## ZnMg3Se2Te2 (R3m)
TM results
heat of formation: -0.90 eV per atom

## MoHfGe (Pnma), (100) plane strained biaxially by +1.5%
HISS results
calculated bandgap: 0.00 eV

## BeO (P42/mnm)
PBEsol results
mean atomic volume: 7.2 Å^3/atom
lab value: volume = 6.97 Å³/atom (diffraction)

## NbHfLaO6 (P-31c)
WC results
calculated lowest direct band-gap energy E_dir: 3.821 eV

## In3BP3As (R3m)
HSEsol results
density of electronic states g(E) within roughly 0.2 eV on either side of the Fermi level: 0.026 states/eV per atom

## rock-salt VC (Fm-3m)
r2SCAN results
a: 4.149 Å
ρ: 5.856 g/cm³
average nearest-neighbor distance: 2.074 Å
average bond length from V to its 6 closest atoms: 2.074 Å
lab value: a = 4.16 Å, density = 5.77 g/cm³ (specific gravity)

## MnCuYGe2 (I-4m2), -0.75% uniaxial deformation along [110]
r2SCAN results
a: 4.042 Å
cell length c: 10.64 Å
ρ: 6.738 g/cm³
average nearest-neighbor distance: 2.595 Å
shortest Y nearest-neighbour distance: 3.104 Å
largest Y–ligand distance in the first coordination shell: 3.341 Å

## WVGe2Si2 (C2/m)
HSE06 results
mean atomic volume: 13.7 Å^3/atom

## Sr2F2ClBr (P4mm)
PET-MAD-S 1.6 (machine-learned potential) results
bulk modulus B_0: 45 GPa

## Zn3NbMg2 (P4/mmm)
HSE06 results
heat of formation: -0.04 eV per atom

## VMgO3 (Cmcm), (100) plane strained biaxially by +0.8%
HISS results
remark: without LO-TO splitting
maximum zone-center phonon frequency (no LO-TO splitting): 1035 cm^-1

## HfTi3C4 (Cmmm)
PET-OMat-S (machine-learned potential) results
mean atomic volume: 10.8 Å^3/atom